DFT results

AuInI$_2$ [C2/m, #12], uniaxially strained by -0.5% along [100]; r2SCAN; cell volume per atom: 40.2 Å3/atom
Cu$_2$GeS$_3$ [P31m, #157]; PBEsol; cell volume per atom: 18.1 Å3/atom
RuCoMo$_4$Nb$_6$ [I4/mmm, #139]; r2SCAN+rVV10; cell volume per atom: 16.1 Å3/atom
Al$_3$CuZn$_2$Sm$_6$ [Cmmm, #65]; PBEsol; cell volume per atom: 23.9 Å3/atom
Pd [Fm-3m], +2.4% uniaxial strain along [110]; r2SCAN; cell volume per atom: 15.0 Å3/atom [experiment: unstrained Pd (Fm-3m): volume = 14.75 Å³/atom (diffraction)]
ordered AlAs$_{0.2}$Sb$_{0.8}$ [Cm, #8]; SOGGA; cell volume per atom: 27.7 Å3/atom
Cu$_3$O [P$\bar{3}$1m, #162]; HISS; cell volume per atom: 11.0 Å3/atom
ordered MgSe$_{0.25}$Te$_{0.75}$ [I$\bar{4}$2m, #121], (001) biaxial strain, ε = +0.8%; r2SCAN; cell volume per atom: 31.9 Å3/atom
TiP-type ZrAs; HSE06; cell volume per atom: 20.2 Å3/atom [experiment: volume = 20.16 Å³/atom (diffraction)]
SiC [P4$_2$/mnm, #136], uniaxially strained by -1% along [100]; PET-MAD-S 1.6 (machine-learned potential); cell volume per atom: 10.7 Å3/atom [experiment: unstrained SiC (R3m): volume = 10.36 Å³/atom (diffraction)]
ZnBa$_2$SeO$_6$ [Fm$\bar{3}$m, #225]; HSE06; cell volume per atom: 12.6 Å3/atom
Be2SSe [P-4m2]; PET-MAD-S 1.6 (machine-learned potential); cell volume per atom: 15.8 Å3/atom
ordered In$_{0.25}$Ga$_{0.75}$As [R3m, #160]; GFN1-xTB (tight binding); cell volume per atom: 24.3 Å3/atom
Hf2CuIn [P4/mmm]; WC; cell volume per atom: 18.5 Å3/atom
CuPt-ordered GaP$_{0.5}$As$_{0.5}$; r2SCAN; cell volume per atom: 21.5 Å3/atom
PbCaAg$_2$Br$_6$ [R3, #146]; vdW-DF; cell volume per atom: 33.9 Å3/atom
ordered Sn$_{0.6}$Ge$_{0.2}$Si$_{0.2}$ [R3m, #160]; PBEsol; cell volume per atom: 29.1 Å3/atom
TiRhCu4 [F-43m]; SCAN; cell volume per atom: 12.4 Å3/atom
Ag2Cu2TiTe4 [I-42m], -0.75% biaxial strain in the (001) plane; PBEsol; cell volume per atom: 25.3 Å3/atom
SnRhNb half-Heusler; PBEsol; cell volume per atom: 19.2 Å3/atom [experiment: volume = 19.21 Å³/atom (diffraction)]
ordered In$_{0.25}$Ga$_{0.75}$Te$_{0.75}$S$_{0.25}$ [P3m1, #156], (0001) biaxial strain, ε = -2%; rVV10; cell volume per atom: 29.8 Å3/atom
PbRbSbBr$_4$Cl$_2$ [C2, #5]; r2SCAN; cell volume per atom: 39.1 Å3/atom
Ni$_2$Pt$_3$ [C2/m, #12]; r2SCAN; cell volume per atom: 13.6 Å3/atom
Pd$_2$Nb [Immm, #71], (100) biaxial strain, ε = -2%; OFR2; cell volume per atom: 15.1 Å3/atom